Calculated properties

According to GGA-PBEsol, Cu2ZnSiSSe3 (space group Cm, no. 8) (under biaxial strain of -0.8% in the (001) plane) has an atomic volume of 19.8 Å3/atom.
At the WC level, orthorhombic ZnGeN2 (space group Pna21, no. 33) (remark: doubtful: it includes the strain energy of another functional's geometry) shows a formation enthalpy of -0.28 eV/atom.
At the GGA-PBEsol level, Cu2CdSiSeTe3 (space group Cm, no. 8) shows an atomic volume of 25.9 Å3/atom.
At the r2SCAN+rVV10 level, SnCdSeTe (space group P63mc, no. 186) shows a computed energy band gap of 0.59 eV.
According to r2SCAN+rVV10, ordered SrSe0.25S0.75 (space group Cmmm, no. 65) has a computed energy band gap of 2.73 eV.
At the TASK level, ordered Hg0.5Zn0.5Se (space group R3m, no. 160) shows a computed minimum direct band gap of 0.646 eV.
According to rev-vdW-DF2, CaCo2Ge2 (space group I4/mmm, no. 139) has a N(E) within ~0.2 eV of EF of 0.448 states/eV per atom.
At the HSE level, Hf2SiC (space group P63/mmc, no. 194) shows a computed energy band gap of 0.00 eV.
According to RS-DDH+SOC, CdAg2TiS4 (space group I-4, no. 82) has a computed energy band gap of 2.05 eV.
At the r²SCAN level, In2Al3N5 (space group R-3m) (at 5 GPa) shows an atomic volume of 9.8 Å3/atom.
At the PET-MAD-S 1.6 (machine-learned potential) level, Li5Pd (space group P-62m, no. 189) shows a frequency of the lowest Γ-point optical mode (negative values denote imaginary frequencies) of 132.0 1/cm.
At the r²SCAN level, ZnSnSe (space group P3m1) (on the lattice of HgSnSe) (remark: doubtful) shows an average Fermi velocity of 4.977 10⁵ m/s.
According to r2SCAN+rVV10, Sn2S3Te (space group Pm) has a N(E) within ~0.2 eV of EF of 0.117 states/eV per atom.
At the r²SCAN level, InGa5P4As2 (space group P1, no. 1) shows a conduction-band effective mass of 0.11 m_e.
At the PET-OMat-S (machine-learned potential) level, SnSi4C (space group Imm2, no. 44) shows a frequency of the lowest Γ-point optical mode (negative values denote imaginary frequencies) of 95.35 1/cm.
According to GGA-PBEsol, L12 CrPt3 (space group Pm-3m) (+0.75% biaxial strain in the (001) plane) has a N(E) within ~0.2 eV of EF of 1.197 states/eV per atom, an average Fermi velocity of 2.949 10⁵ m/s, a spin polarization near EF of 58.16 %, a maximum atom-resolved spin moment of 2.697 μ_B, a strain-induced change in total energy of 1.852 meV/atom and a direction-averaged in-plane stress σip (positive for tension) of 2.652 GPa. In the lab, unstrained CrPt3 (Pm-3m) shows an ordered moment of 2.88 μB (for Cr, polarized neutron diffraction).
At the vdW-DF-cx level, CaCoOS (space group Cmc21, no. 36) (shear strain of +3% between the [010] and [100] directions) shows a maximum atom-resolved spin moment of 2.089 μ_B. When unstrained CaCoOS (P63mc) is measured, the ordered moment is 2.72 μB (for Co, 8 K, neutron powder diffraction).
At the r2SCAN+rVV10 level, Sr2Mn2OSe2F2 (space group I4/mmm, no. 139) shows a total magnetic moment per atom of 0.00 Bohr magnetons per atom.
According to r²SCAN, MgPb2SnTe2S2 (space group P2/m, no. 10) has a formation enthalpy of -0.59 eV/atom.
At the PET-OMAD-S (machine-learned potential) level, Ca2Rh3P (space group R-3m, no. 166) shows a frequency of the lowest Γ-point optical mode (negative values denote imaginary frequencies) of 91.61 1/cm.
At the GGA-PBEsol level, YPd2Al (space group P63/mmc, no. 194) shows a N(E) within ~0.2 eV of EF of 0.561 states/eV per atom.
According to r2SCAN+D3(BJ), CO2 (space group P42/mnm) (at 2 GPa) has an atomic volume of 12.2 Å3/atom. In the lab, CO2 (Pa-3) at ambient pressure shows a volume of 14.82 Å³/atom (150 K, diffraction).
At the r²SCAN level, CrTi2SiC4 (space group P3m1, no. 156) shows an atomic volume of 11.9 Å3/atom.
According to AM05, AlAsO4 (space group P3121, no. 152) has an average high-frequency dielectric constant of 2.659, a directionally averaged long-wavelength refractive index of 1.631 and a birefringence n∥ − n⊥ relative to the optic axis of 0.015. When AlAsO4 (P3121) is measured, the refractive index is 1.596 (trigonal, at 589.6 nm).
According to PET-MAD-S 1.6 (machine-learned potential), Tl3In2Cl2Br3 (space group Cm, no. 8) (remark: doubtful: the cell and its end members may not have kept one structure) has an energy of mixing ΔE_mix (reference states: Tl5Cl2Br3 and In5Cl2Br3, both in space group C2/m) of -0.776 meV/atom.
At the PET-OMat-S (machine-learned potential) level, Cr2Ni (space group Fd-3m) (on the lattice of Cr2Ir) (remark: without LO-TO splitting) shows a maximum zone-center phonon frequency (no LO-TO splitting) of 261 1/cm.
According to TM, NaK2F3 (space group I4/mmm) has a computed minimum direct band gap of 5.706 eV.
At the GGA-PBEsol level, Ta3WSi2 (space group Fmm2, no. 42) shows a formation enthalpy of -0.49 eV/atom.
At the r2SCAN+D4+SOC level, wurtzite InSb (space group P63mc) (+1.5% uniaxial strain along [0001], other dimensions held) shows a computed energy band gap of 0.00 eV. Measurements on unstrained InSb (zincblende, F-43m) find a band gap of 0.17 eV (300 K).
At the AM05 level, Sc2WB6 (space group P6/mmm) shows a N(E) within ~0.2 eV of EF of 0.118 states/eV per atom.
At the rVV10 level, NS (space group P21/c) (at 1.5 GPa) (remark: without LO-TO splitting) shows a maximum zone-center phonon frequency (no LO-TO splitting) of 904 1/cm.
According to GGA-PBEsol, Ag4Ta2AsPO12 (space group P1, no. 1) has a shear sound speed (polycrystalline) of 1.887 km s⁻¹ and a Debye temperature derived from elastic moduli of 262.0 K.